Compound, Symmetry, Case, Theory, Remark, Result, observed
PbTiO3, Pm-3m, on the lattice of PbSnO3, PBE, -, lowest optical phonon at the zone centre (negative if imaginary) -329.9 cm⁻¹; mean electronic relative permittivity 8.928; long-wavelength refractive index (mean over directions) 2.988; birefringence (extraordinary less ordinary index) 0.000, "unstrained PbTiO3 (P4mm): electronic permittivity 6.25, refractive index 2.668 (ceramic, at 633 nm)"
Na2CuCl3, P-3m1, -, PET-OMAD-S (machine-learned potential), -, volume 19 Å³/atom, -
TiMoN, Imma, -, PET-OMAD-S (machine-learned potential), -, volume 12 Å³/atom, -
Fe4STe3, Pmm2, +2% biaxial strain in the (100) plane, optB88-vdW, doubtful, net magnetic moment 0.6 μB/atom, -
Rh, -, -, PBEsol, -, elastic constant C44 208.9 GPa; Poisson's ratio (Hill average) 0.253; longitudinal speed of sound in a polycrystal 6.449 km/s; transverse speed of sound in a polycrystal 3.709 km/s; elastic Debye temperature 513.4 K, "C44 184.1 GPa (single crystal, 300 K), Poisson's ratio 0.26 (polycrystal, 295 K), longitudinal speed of sound 6 km/s, transverse speed of sound 3.64 km/s (polycrystal), Debye temperature 480 K (compiled low-temperature limit)"
CuAu-I-type Ga2SbAs, -, on the lattice of Al2SbAs, PBEsol, -, calculated band gap 0.0 eV, "unstrained GaAs0.5Sb0.5 (alloy, F-43m): band gap 0.81 eV"
MoSiC2, Pm, Pm order with 50% unlike pairs, r²SCAN, -, density of states within about 0.4 eV of the Fermi level 0.441 states/eV per atom; energy relative to the R3m order -0.002 meV/atom, -
Li6NBr3, I4/m, -, PET-OMat-S (machine-learned potential), -, formation energy -1.2 eV/atom, -
ZrTiN2, P4/mmm, -, PBE, -, lowest optical phonon at the zone centre (negative if imaginary) 216.5 cm⁻¹, -
In3Ga2AlP6, C2, -, HSEsol, -, calculated band gap 2.0 eV, -
YSc3InN5, R3m, -, r²SCAN, -, mean electron effective mass 0.39 m_e, -
Li2SbNbO6, R3, -, PBEsol, doubtful, hole mass (harmonic mean over directions) 2.071 m_e, -